| formula | space group | system | functional | remark | result | expt. |
|---|---|---|---|---|---|---|
| barium niobium zirconium oxide (Ba₃Nb₂ZrO₉) | P3̄m1 | - | SevenNet-0 (machine-learned potential) | - | shear modulus (Hill average) 73.00 GPa; Young's modulus (Hill average) 189.1 GPa; elastic constant C11 247.6 GPa; elastic constant C12 102.7 GPa; elastic constant C13 112.1 GPa; elastic constant C33 237.1 GPa | - |
| Ni5Ir | P4/mmm | - | MACE-MPA-0 (machine-learned potential) | - | formation energy 0.04 eV per atom | - |
| magnesium copper phosphide (MgCu₄P₂) | R3̄m | +1% uniaxial strain along [11-20] | DFT-PBEsol | - | volume 13.4 Å³ per atom | - |
| Mn3Si | Fm-3m | +1% uniaxial strain along [111] | MACE-MPA-0 (machine-learned potential) | - | volume 10.9 Å³ per atom | unstrained Mn3Si (Fm-3m): volume 11.67 Å³/atom (diffraction) |
| carbon dioxide (CO₂) | Cmce | at 0.5 GPa | optB86b-vdW | - | calculated band gap 6.52 eV | - |
| Co₂₁NiPt₂ intermetallic | Immm | at 6 GPa | DFT-PBEsol | - | density of states within about 0.4 eV of the Fermi level 1.135 states/eV per atom; spin polarisation near the Fermi level -57.04 %; largest spin moment on one atom 1.733 μB | - |
| fcc tungsten | - | - | PBEsol+SOC | - | density of states within about 0.2 eV of the Fermi level 0.991 states/eV per atom | - |
| Ti5TaSiC3 | P3m1 | - | DFT-r2SCAN | - | lattice constant a 3.048 Å; lattice constant c 16.80 Å; density 5.951 g/cm³; mean distance to the nearest neighbour 2.223 Å | - |
| tantalum vanadium tin selenide (Ta₂VSnSe₈) | P3m1 | - | DFT (LDA) | - | calculated band gap 0.00 eV | - |
| In₂CuGeO₅ | P3m1 | - | r2SCAN+rVV10 | - | density 6.732 g/cm³; mean distance to the nearest neighbour 2.126 Å; lattice constant a 3.294 Å; lattice constant c 11.70 Å; mean distance from the In site to its 3 nearest neighbours 2.062 Å | - |
| MgZr₂Pt₉ intermetallic | P4/mmm | - | DFT-PBEsol | - | density of states within about 0.4 eV of the Fermi level 0.523 states/eV per atom | - |
| potassium manganese bromide (KMnBr₆) | R3̄ | - | PET-OMat-S (machine-learned potential) | - | formation energy -0.88 eV per atom | - |
| Mg₄PtCu₃ intermetallic | P4/mmm | - | DFT-HSE06 | - | calculated band gap 0.00 eV | - |
| Pt₂TiTeSe₅ | Cm | - | optPBE-vdW | doubtful: it relaxed to a cell whose proportions differ from the given one's by over 8% | formation energy -0.54 eV per atom | - |
| Sn₂SSe | - | nanosheet, +1.5% biaxial strain in its plane | DFT-PBEsol | - | electron effective mass 0.15 electron masses | - |
| CSi₇ | P4̄m2 | - | WC | - | volume 17.3 Å³ per atom | - |
| TaRhNi2 | P4/mmm | - | PET-OMat-S (machine-learned potential) | - | lowest optical phonon at the zone centre (negative if imaginary) 125.4 cm⁻¹ | - |
| mercury zinc selenide (HgZnSe₂) | Pmc2₁ | - | DFT-r2SCAN | - | hole mass (harmonic mean over directions) 0.127 m_e | - |
| Pb2AlTaO6 | P4/mmm | on the lattice of Pb2FeTaO6 | DFT (LDA) | - | calculated band gap 1.34 eV | - |
| monoclinic Cr₅Te₈ | - | - | DFT (LDA) | - | density of states within about 0.4 eV of the Fermi level 0.486 states/eV per atom; spin polarisation near the Fermi level 67.48 %; largest spin moment on one atom 2.874 μB | - |
| Sc8Pt4Cu2ZnCd | P2/m | -2.4% biaxial strain in the (001) plane | r2SCAN+SOC | - | density of states within about 0.4 eV of the Fermi level 0.560 states/eV per atom | - |
| sodium copper lanthanum phosphide (NaCu₂LaP₂) | P3̄m1 | - | PBEsol+D3(BJ) | - | density of states within about 0.2 eV of the Fermi level 0.137 states/eV per atom | - |
| D019 MoCo₃ | - | -2% uniaxial strain along [1-100] | PBEsol+DMFT | - | largest lasting moment of a d shell in the paramagnet 0.241 μB; largest instantaneous moment of a d shell 1.761 μB; mass enhancement of the quasiparticles 1.520 | - |
| cadmium metaborate (CdB₂O₄) | I4/m | - | DFT-PBEsol | - | lowest optical phonon at the zone centre (negative if imaginary) 52.03 cm⁻¹ | - |